First-principles data

Task: estimate the a constant relaxation time in r2SCAN with spin-orbit coupling result for CsPbSb in Imm2 (temperature: 600, doping: 20).
Answer: n-type Seebeck coefficient S (CRTA, n = 10²⁰ cm⁻³, T = 600 K) -309 uV/K and constant-relaxation-time thermoelectric power for 10²⁰ holes/cm³ at 600 K 250 uV/K

Task: estimate the r2SCAN+rVV10, for the best-conducting or the mean polarisation result for Tl₂Te₃Br in Cmcm.
Answer: first plasmon energy Ep (best-conducting or mean polarisation) 3.02 eV

Q: What does r²SCAN give for CaNH (calcium imide) in Pnma?
A: The optical dielectric constant is 4.41, the lowest zone-center optical phonon frequency is -51 cm^-1 and the highest phonon frequency at Γ with the non-analytical term correction is 3379 cm^-1.

Task: estimate the r2SCAN+rVV10 result for AlSbO3 in P-31m.
Answer: computed minimum direct energy gap 4.15 eV

Q: What does r²SCAN give for LaBiO₂Cl₂ in Pmma?
A: The average volume per atom is 19.4 Å³/atom.

Task: estimate the r²SCAN result for LuPd₂Si₂ in I4/mmm.
Answer: volume-normalized absorption cross-section of a small spherical particle in water, averaged over λ = 700–1350 nm 5.5 μm² per μm³ and volume-normalized absorption cross-section of a small spherical particle in water, averaged over λ = 400–700 nm 26.1 μm² per μm³

Task: estimate the r²SCAN result for Na₂CaZrF₈ in I4̄.
Answer: optical dielectric constant 2.16, lowest optical phonon frequency 32 cm^-1 and highest phonon frequency 530 cm^-1

Q: What does r2SCAN, averaged at 300 K give for Te₂O₅ (ditellurium pentoxide) in P2₁?
A: The direction-averaged hole mass is 3.76 m_0.

Task: estimate the HSE06 result for Sc₄C₃ in I4̄3d.
Answer: net spin moment 0.00 Bohr magnetons per atom

Experiment gives MgMoO4 (C2/m) an optical gap of 4.97 eV (the energy at which the edge's Urbach tails converge, from 100 to 500 K, by optical absorption, on a single crystal).
Task: estimate the r2SCAN+rVV10 result for MgMoO₄ (magnesium molybdate) in C2/c.
Answer: computed band gap Eg 3.22 eV

Task: estimate the the Bethe-Salpeter equation (on r2SCAN's bands) result for CsInCl₃ in Fm3̄m (gap: G0W0).
Answer: BSE binding energy of the lowest singlet exciton 0.478 eV, E(first bright exciton) − E(S1) 5 meV, total oscillator strength f_tot of the first bright exciton 4.40 per nm³, polarization-maximized oscillator strength of the lowest bright excitonic transition 4.4 per nm³ and E(S1) − E(T1) 171.0 meV

Task: estimate the r2SCAN+rVV10 with independent particles and HSE06's gap, at long wavelengths result for Hg3SnF6 in P-1.
Answer: zero-frequency birefringence at the independent-particle level 0.758 and long-wavelength refractive index (IPA) 2.13